Calculated properties

- Sc3Pt2 (space group P-3m1, trigonal), (10-10) slab, slab thickness = 11.8 Å: LDA electronic DOS in a window of about ±0.2 eV centered on the Fermi energy 0.865 states/eV per atom
- TaCo2In (space group Fm-3m, cubic), (1 1 0) slab, slab thickness = 8.6 Å: PBEsol calculated energy gap 0.0 eV
- ordered PtS1.25Te0.75 (space group Pm, monoclinic), two-dimensional crystal, thickness of 2 layers: rVV10 (remark: doubtful) WF 4.7 eV
- ordered Sr0.5Ca0.5Si2 (space group I-4m2, tetragonal), (1 0 0) slab, slab thickness = 10.8 Å: HSE06 (remark: doubtful) electronic DOS in a window of about ±0.2 eV centered on the Fermi energy 0.304 states/eV per atom
- MgSnGe2O7 (space group C2, monoclinic), S_O center (site 3 of 4), 14.3% S doping: LDA calculated maximum bandgap in the neighbourhood of the Fermi energy 2.156 eV, calculated energy gap between occupied and unoccupied states 2.156 eV
- Nb4Mo, film, in (110) orientation,, ~10 Å slab cut parallel to {310} of the cubic parent structure, with Ni occupying the outermost Nb sites: r²SCAN electronic DOS in a window of about ±0.2 eV centered on the Fermi energy 0.916 states/eV per atom
- Sr2ZnSb2 (space group Cmc21), (100) surface, 4.6 Å film: HSE06 VBM depth below vacuum 3.2 eV
- PdAu2 (space group R-3m, rhombohedral), (10-11) slab, slab thickness = 6.1 Å: PBEsol calculated energy gap 0.0 eV
- ordered In0.6Al0.4P (space group Cm, monoclinic), (0 1 0) slab, slab thickness = 4.0 Å: HSEsol calculated energy gap 2.7 eV; vs expt.: In0.6Al0.4P (alloy, P63mc): band gap = 2.23 eV (nanostructure, 300 K, photoluminescence)
- bcc V, Ti_V center, 1 out of 32: r²SCAN electronic DOS in a window of about ±0.4 eV centered on the Fermi energy 1.595 states/eV per atom
- Cs2Mn3Se4 (space group Ibam, orthorhombic), Mn_i^{0} center, 36-atom cell, μi = μi(pure element): r²SCAN (remark: not the ground state) defect formation energy 1.3 eV
- Ru5Pt (space group P-62m, hexagonal), v_Ru^{0} center (next to 3 Pt and 9 Ru), 36-site supercell: HSE06 electronic DOS in a window of about ±0.4 eV centered on the Fermi energy 0.714 states/eV per atom